First-principles data

## monoclinic CoNiSi₂ (P2₁), (010) plane strained biaxially by +3.6%
BLYP results
remark: doubtful: the average over energy may be far from the value at the Fermi level itself, and can even change the other way
density of states within about 0.2 eV of the Fermi energy: 0.413 states/eV per atom

## monoclinic YTaN₂O (C2/m)
MACE-MPA-0 (machine-learned potential) results
ΔHf: -1.94 eV/atom

## Ir2Co3 (I4/mmm)
PET-OMat-S (machine-learned potential) results
remark: without LO-TO splitting
highest optical phonon frequency at Γ: 240 cm^-1

## monoclinic Mg₂Cd₃ZnO₆ (P2/m)
DFT-r2SCAN results
calculated lowest direct bandgap: 1.314 eV

## α-cristobalite SiO2 (P41212)
PET-OMat-S (machine-learned potential) results
V/N: 15.3 Å^3/atom
observed: volume 14.11 Å³/atom (10 K, diffraction)

## rhombohedral ZrTe₂ (R-3m)
r2SCAN+rVV10 results
density of states within about 0.2 eV of the Fermi energy: 0.219 states/eV per atom
mean Fermi speed: 4.288 10⁵ m/s

## monoclinic ordered Hf₀.₅Zr₀.₅N (C2/m)
DFT-HSE06 results
calculated electronic band gap: 0.00 eV

## orthorhombic Ti₄MoGeSi₂ (Cmcm)
HISS results
remark: doubtful: it includes the strain energy of another functional's geometry
E − E(Imm2 ordering): -72.46 meV per atom

## monoclinic Cd₂TaN₃ (C2/m), uniaxial strain ε = +2.4% along [100]
DFT-PBEsol results
calculated lowest direct bandgap: 1.233 eV

## orthorhombic Ti₂NbNi₃Cu₃Al₃ (Imm2), at p = 15 GPa
DFT-r2SCAN results
V/N: 12.2 Å^3/atom

## orthorhombic ordered Mg₀.₂₅Zn₀.₇₅S₀.₂₅Te₀.₇₅ (Amm2), uniaxial strain ε = +2% along [100]
BLYP results
directionally averaged hole effective mass (harmonic mean): 0.317 m_0

## wurtzite-derived Mg₂PN₃
HSE06+BSE results
exciton binding energy (lowest direct state): 0.594 eV
589 nm refractive index with excitonic contributions included: 2.107

## orthorhombic Sc₅Ir₆Al (Immm)
DFT-PBEsol results
ΔHf: -0.98 eV/atom

## orthorhombic Bi₂S₃, at p = 6 GPa
r2SCAN+D3(BJ) results
V/N: 22.4 Å^3/atom
observed: Bi2S3 (Pnma) at ambient pressure: volume 25.35 Å³/atom (diffraction)

## cubic VO₂ (Fm-3m)
r2SCAN+SOC results
net spin moment: 0.33 μB per atom

## tetragonal CrCo₃ (I4/mmm), (001) plane strained biaxially by +1%
MVS results
remark: doubtful
net spin moment: 0.40 μB per atom

## Mg2HfZrIr2Ga2 (P-4m2)
PET-OMat-S (machine-learned potential) results
V/N: 17.3 Å^3/atom

## tetragonal La₂Rh₄FeAs₃ (P-4m2)
DFT-r2SCAN results
density of states within about 0.2 eV of the Fermi energy: 0.546 states/eV per atom
spin polarization near the Fermi level: -27.06 %
Hill shear modulus: 57.41 GPa
E_Hill: 152.1 GPa
stiffness matrix element C11: 216.0 GPa
stiffness matrix element C12: 89.62 GPa

## orthorhombic NbWRuNi₅ (Pmm2)
MACE-MPA-0 (machine-learned potential) results
ΔHf: -0.11 eV/atom

## hexagonal FeSi₂ (P6/mmm)
optB88-vdW results
remark: doubtful: it includes the strain energy of another functional's geometry
energy relative to the Cmce phase: 723.1 meV per atom

## alpha-PbO, uniaxial strain ε = -2% along [110]
DFT (LDA) results
E(ε) − E(0): 3.418 meV per atom
uniaxial stress σ (positive in tension): -2.912 GPa

## tetragonal HgF (I4/mmm), at p = 1 GPa
PET-OMat-S+D3(BJ) (machine-learned potential) results
lowest q = 0 optical phonon frequency ν_opt (minus sign if imaginary): 41.40 cm^-1

## monoclinic Hf₂Ag₂ZnF₁₄ (C2/m)
DFT-PBEsol results
V/N: 14.3 Å^3/atom

## tetragonal YbPd₂Pt (P4/mmm), (001) plane strained biaxially by -1.6%
r2SCAN+D3(BJ)-ATM results
remark: doubtful: the average over energy may be far from the value at the Fermi level itself, and can even change the other way
density of states within about 0.2 eV of the Fermi energy: 4.397 states/eV per atom

## tetragonal Cs₂TeCl₄I₂ (I4/m)
DFT-r2SCAN results
stiffness matrix element C13: 9.14 GPa
stiffness matrix element C33: 14.03 GPa
stiffness matrix element C44: 7.34 GPa
VRH Poisson's ratio: 0.281
longitudinal wave velocity of the polycrystalline aggregate: 2.242 km s⁻¹
polycrystalline transverse sound velocity: 1.238 km s⁻¹

## cubic Ti (Im-3m)
DFT-r2SCAN results
V/N: 17.2 Å^3/atom
observed: volume 17.68 Å³/atom (298 K, diffraction)

## orthorhombic WTiMo₂Te₈ (Imm2), uniaxial strain ε = -1.2% along [010]
r2SCAN+rVV10 results
longest Mo–neighbour distance in the first coordination sphere: 2.736 Å
average transverse strain: 0.131 %

## cubic KVCl₆ (F-43m), uniaxial strain ε = +1% along [111]
DFT-r2SCAN results
remark: doubtful
directionally averaged hole effective mass (harmonic mean): 1.626 m_0

## Ca3V2O8 (C2/m)
DFT-PBEsol results
CBM effective mass: 1.92 m_0

## TiNi2Si6 (P-3m1), -3% biaxial strain in the (0001) plane, other dimensions held
DFT-r2SCAN results
mean distance to the closest neighbouring atom: 2.305 Å
shortest Ti–X distance (X in the first shell): 2.543 Å
longest Ti–neighbour distance in the first coordination sphere: 2.719 Å

## hexagonal Na₃Ba₃As₂Bi (P-62m)
MACE-MPA-0+D3(BJ) (machine-learned potential) results
ΔHf: -0.84 eV/atom

## tetragonal Ta₈Sn (I4/mmm)
DFT-PBEsol results
ΔHf: -0.01 eV/atom